Formula  Symmetry  Case  Method  Remark  Ionization potential [eV]  observed
Hg$_4$CdSTe$_4$  Imm2  (100) slab, 6.8 Å film  DFT-r2SCAN  -  5.3  -
CdGaAsS  R3m  (11-20) surface, 16.2 Å film  PBEsol+D3(BJ)  -  5.3  -
SnMnS$_4$  P2/m  two-dimensional crystal, 1 layer  r²SCAN+rVV10  -  6.6  -
InSb$_3$S$_2$Te$_4$  P1  two-dimensional crystal, 1 layer  r²SCAN+D3(BJ)  doubtful  5.5  -
Cr$_2$Mg$_2$O$_7$  C2/m  (110) slab, 9.9 Å film  DFT-PBEsol  -  4.9  -
Pb4Se3Te  Imm2  (100) surface, 15.5 Å film  rMS-RPBEl  -  4.2  -
scheelite-type ScVO4  I41/a  (001) surface, 5.3 Å film  DFT (LDA)  -  8.2  -
ScInCrF6  C2  (100) surface, 11.6 Å film  DFT-r2SCAN  -  5.3  -
AgLi$_2$NaI$_4$  I$\bar{4}$2m  (100) slab, 13.2 Å film  DFT (LDA)  -  5.8  -
TaCoBaO$_5$  C2/c  (010) slab, 9.5 Å film  DFT-r2SCAN  -  5.4  -
Cs3RbNa2As2  P3m1  (11-20) surface, 10.8 Å film  DFT-HSE06  -  2.5  -
MnPt3O8  -  sheet  DFT-PBEsol  -  7.0  -
NiSrF$_4$  -  (010)-oriented slab, about 7 Å thick (on the ordered crystal's own axes), with Br for the outermost F  DFT-r2SCAN  -  7.2  -
SnPbSTe  P2$_1$/m  (010) slab, 8.6 Å film  DFT-HSE06  -  4.9  -
SnCs$_2$Cl$_6$  P$\bar{3}$m1  (10$\bar{1}$0) slab, 12.5 Å film  HISS  -  7.8  -
BiAgCs$_2$Cl$_6$  I4/m  (100) slab, 3.8 Å film  DFT-r2SCAN  -  5.3  BiAgCs2Cl6 (Fm-3m): ionisation energy = 6 eV (film, UPS)
SnZrHf$_2$S$_8$  Pm  two-dimensional crystal, 2 layers  HSE03  -  7.0  -
AuLiH$_2$  R$\bar{3}$m  (10$\bar{1}$0) slab, 9.1 Å film  DFT (LDA)  -  4.6  -
InGa4As5  Cm  (010) surface, 6.1 Å film  DFT-r2SCAN  -  5.2  -
Hg$_3$STe$_2$  Imm2  (010) slab, 13.4 Å film  DFT-HSE06  -  5.3  -
ZrMoO4  I41/amd  (110) surface, 5.3 Å film  DFT-r2SCAN  -  4.2  -
PbCdSTe  R3m  (11-20) surface, 4.2 Å film  DFT-r2SCAN  -  5.3  -
BeGeN$_2$  I$\bar{4}$2d  (110) slab, 7.4 Å film  DFT-HSE06  -  6.6  -
InBiTe2  R-3m  (11-20) surface, 9.0 Å film  DFT-PBEsol  -  4.2  -